First-principles data

Experimentally, Bi2Te3 (R-3m) has an ionisation energy of 5.3 eV (photoemission threshold). At the DFT-HSE06 level, a 2D sheet of rhombohedral Bi2Te3 (R-3m) (3L) shows an ionization energy of 5.16 eV.
At the PBE0 level, rhombohedral Lu2AlGaO6 (R3) (remark: doubtful: it includes the strain energy of another functional's geometry) shows an energy relative to the composition-weighted average of LuAlO3 and LuGaO3 in their R3c forms of 8.615 meV/atom.
At the DFT-PBEsol level, the (111) surface of vacancy-ordered double perovskite Rb2SnCl6 (Fm-3m) (5.8 Å film) shows an electron affinity χ of 4.04 eV.
At the MACE-MPA-0 (machine-learned potential) level, the Si_Ga defect in triclinic GaAl3As4 (P1) (1 of 4 replaced) shows a substitution energy of 0.72 eV.
Experiment gives LiO2 (Pnnm) a = 3.992, b = 4.877, c = 2.961 Å (diffraction, on the paper's own axes). According to DFT-PBE, orthorhombic LiO2 has a unit-cell parameter a of 4.109 Å, a lattice constant b of 4.917 Å and a unit-cell parameter c of 2.647 Å.
At the DFT-PBEsol level, In2GaAsP2 (Cc) shows a hole effective mass (harmonic mean over directions) of 0.128 m_0 and an energy relative to the composition-weighted average of Ga3AsP2 and In3AsP2 in their Cmc21 forms of 4.456 meV/atom.
According to DFT-PBE, the neutral N_i defect in rhombohedral Nb2CO (R-3m) (supercell size: 28 atoms, reference: pure elements) (remark: doubtful: it includes the strain energy of another functional's geometry) has an energy of formation of 0.55 eV.
At the WC level, a (11-20)-oriented surface of rhombohedral PbCdSeTe (R3m) (8.7 Å thick layer) shows an electron affinity χ of 3.55 eV.
Measurements on bulk HfO2 (monoclinic, P21/c) find a smallest direct gap of 5.61 eV (powder, 300 K, diffuse reflectance). At the optB88-vdW level, a (100)-oriented surface of tetragonal HfO2 (10.8 Å thick layer) shows a calculated Eg^dir of 3.855 eV.
At the RPBE level, hexagonal MgCo6Si5Ge (P-6m2) shows a calculated VBM–CBM gap of 0.00 eV.
At the HSE06@PBE level, orthorhombic KLiAu2S2 (Amm2) (remark: doubtful: the cell's symmetry or starting geometry may have kept it from a lower structure) shows a calculated Eg^dir of 3.009 eV.
At the DFT-PBEsol level, monoclinic YSc3In2N6 (C2/m) shows a unit-cell parameter a of 10.34 Å, a lattice constant b of 4.622 Å, a unit-cell parameter c of 6.511 Å, a density of 6.075 g/cm³, an average nearest-neighbor distance of 2.264 Å and an angle β between the conventional lattice vectors a and c of 109.1 deg.